PBE gives a free-standing 2D crystal of Hf3S4Se2 (-1.5% biaxial strain in its plane) an ionization potential (IP) of 5.83 eV.

PBE predicts that a free-standing 2D crystal of ZrSeTe has a mean 2D Young's modulus of 53.19 N/m.

optB88-vdW predicts that K4Li2AsP (Amm2) (-1.5% biaxial strain in the (001) plane) has an average volume per atom of 28.7 Å^3/atom.

PBE gives HfNb (R-3m) an average volume per atom of 20.4 Å^3/atom.

PBEsol gives Ge2PbC3 (P3m1) (-1.5% uniaxial strain along [0001]) a density of electronic states g(E) within roughly 0.2 eV on either side of the Fermi level of 0.147 states/eV per atom, a strain energy per atom of 2.865 meV/atom and a stress along the uniaxial loading direction (positive for tension) of -3.999 GPa.

rigid-ion Morse (force field) gives Sn2GeSiO8 (Imm2) (-1.2% biaxial strain in the (001) plane) an average volume per atom of 10.3 Å^3/atom.

PBE gives Bi2AuMg4Sb3 (Pm) (+1.2% uniaxial strain along [100]) (remark: doubtful) a density of electronic states g(E) within roughly 0.2 eV on either side of the Fermi level of 0.094 states/eV per atom.

LDA gives MoW2Si6 (C222) an average volume per atom of 13.2 Å^3/atom.

LDA gives rock-salt ZrN (Fm-3m) an average volume per atom of 11.6 Å^3/atom. Experimentally, it has a volume of 11.99 Å³/atom (diffraction).

r2SCAN predicts that Cr6Na2O13 (C2/m) has a magnetization M of 0.57 μB/atom.

PBEsol gives Cd3SeTe2 (I-4m2) (-1.6% biaxial strain in the (001) plane) an average volume per atom of 31.8 Å^3/atom.

PBEsol predicts that CdK2F2Cl2 (I4/mmm) has a formation energy per atom of -2.00 eV per atom.